platinum disulfide (P3̄m1), two-dimensional crystal, 3-layer by GGA-PBEsol → conduction band minimum below the vacuum level 5.0 eV
MgZn2Se3 (P3m1), (11-20) surface, 4.1 Å film by HSE06 → conduction band minimum below the vacuum level 3.0 eV
Mg₃STe₂ (P3̄m1), (112̄0) surface, 6.0 Å thick film by GGA-PBEsol → conduction band minimum below the vacuum level 4.5 eV
SnSb₂Te₄ (R3̄m), two-dimensional crystal, 2-layer by vdW-DF2 → conduction band minimum below the vacuum level 4.4 eV
mercury sulfide, (110) surface slab, around 12 angstroms thick, outermost sulfur swapped out for selenium by GGA-PBEsol → conduction band minimum below the vacuum level 5.0 eV
magnesium germanium phosphide (I4̄2d), (110) surface, 8.2 Å thick film by r²SCAN → conduction band minimum below the vacuum level 4.3 eV
Li₂BiNbO₆ (R3̄), (112̄0) surface, 10.3 Å thick film by vdW-DF-cx → conduction band minimum below the vacuum level 6.2 eV
indium phosphide, (110) surface, 10.4 Å thick film by PW91 → conduction band minimum below the vacuum level 4.1 eV [experimental value: electron affinity 4.4 eV ((110) face, derived from the photoelectric threshold)]
In₂Ga₂AlAs₅ (R3m), (112̄0) surface, 4.2 Å thick film by GGA-PBE → conduction band minimum below the vacuum level 3.7 eV
In₆Te₃SeS₂, two-dimensional crystal by r²SCAN (remark: doubtful) → conduction band minimum below the vacuum level 4.1 eV
CdCl2-type nickel chloride, two-dimensional crystal, 3-layer by LDA+U → conduction band minimum below the vacuum level 5.0 eV
BiSb₃Se₂Te₄ (Cm), two-dimensional crystal, 2-layer by r²SCAN (remark: doubtful) → conduction band minimum below the vacuum level 4.4 eV
gallium oxide, (100) surface slab, film thickness ~12 Å by GGA-PBEsol → conduction band minimum below the vacuum level 4.9 eV
ScInN₂ (P3m1), (112̄0) surface, 3.6 Å thick film by r2SCAN+D3(BJ)-ATM → conduction band minimum below the vacuum level 2.8 eV
ZnSnAsP (Cc), (010) surface, 4.1 Å thick film by LDA → conduction band minimum below the vacuum level 4.5 eV
Pb4SnS3Te2 (I4mm), (010) surface, 9.3 Å film by optB88-vdW → conduction band minimum below the vacuum level 3.7 eV